| Formula | Symmetry | Case | lab value | Functional | Remark | Result |
|---|---|---|---|---|---|---|
| AsCNb2 MAX phase | P6_3/mmc | - | superconducting temperature 2 K (roughly) | isotropic Eliashberg theory in r²SCAN | - | r2SCAN superconducting transition temperature from isotropic Eliashberg theory 1.0 K |
| AlMg2N4Sb | Pmn2_1 | (010) facet | - | r2SCAN | - | IP 4.9 eV |
| Na5VO5 | Pbcm | - | - | r2SCAN | - | D_calc 2.72 g/cm^3; energy relative to competing phases -7 meV/atom; E_coh 4.29 eV atom⁻¹ |
| Zn2TeS | P-4m2 | (112) surface | - | r²SCAN+rVV10 | - | surface energy σ 0.4 J/m^2 |
| ordered Ga0.75Al0.25N | Pm | - | - | a calculation of effective masses (r²SCAN on HSE06's structure, without spin-orbit coupling) | - | absolute CBM offset between spin channels 0.00 eV; interband spacing to the next-higher band at the electron band edge 2.38 eV; smallest energy separation to the next band among states near the valence band maximum 0.01 eV; hole effective mass in the lightest direction 1.14 m_0; hole effective mass in the heaviest direction 2.08 m_0; splitting between the spin-up and spin-down valence band maxima 0.00 eV |
| MgO6Ta2 | Pnma | - | - | HSE06 | without LO-TO splitting | ω_max(Γ) 989 1/cm |
| Ca3I8Tl2 | R-3m | - | - | r²SCAN+rVV10 | - | ΔHf -1.5 eV atom⁻¹ |
| ordered MgSe0.5S0.5 | P-4m2 | - | - | Boltzmann equation in r²SCAN | - | relative coherence contribution to the lattice thermal conductivity at 300 K (BTE, r2SCAN) 0.32 %; ratio of largest to smallest principal lattice thermal conductivity at 300 K from the phonon Boltzmann equation at the r²SCAN level 1.29; worst-direction phonon thermal conductivity kph at 300 K (Boltzmann transport, r2SCAN) 17.10 W m-1 K-1; mean relative phonon linewidth at 300 K (r2SCAN) 0.7 %; average κL at 300 K (BTE, r2SCAN) 20.39 W m-1 K-1 |
| GaSe4Ta4Te4 | F-43m | - | - | r²SCAN+rVV10 | - | unscreened plasma frequency along a 0.63 eV; ħω_p,b 0.63 eV; ωp,c 0.63 eV; largest plasma energy ħω_p along any direction 0.63 eV |
| BiCdO3 | R3 | - | - | r2SCAN | - | r2SCAN full-QHA average linear CTE at 300 K 8.6 ×10⁻⁶ K⁻¹; proportion of the positive part of the thermal expansion coefficient α at 300 K cancelled by phonons with Grüneisen parameter γ < 0, from the r2SCAN functional 3 % |
| rock-salt LaAs | Fm-3m | - | - | r²SCAN with spin-orbit coupling | - | E_inv (r2SCAN, negative for inverted bands) 0.23 eV |
| BS4Th5 | I4/m | (001) facet | - | r2SCAN | - | surface energy σ 0.9 J/m^2 |
| Gd2Zr2O7 | Fd-3m | - | - | r²SCANh | - | calculated bandgap 4.4 eV |
| CuO6Sr2Te | I4/m | - | - | HSE06, on the structure from r²SCAN+U, of the electrons alone, at long wavelengths | - | n_max − n_min 0.063; index of refraction (n) 1.980 |
| skutterudite Ge3Ir2Se3 | - | (31-42) facet | - | r2SCAN | - | surface energy σ 1.2 J/m^2 |
| ordered MgSn0.5Ge0.5N2 | Pc | temperature: 300, bands: hse06, carriers: electrons, doping: 19 | - | strained cells' stresses (r²SCAN) | - | longitudinal modulus used as AMSET input 250 GPa |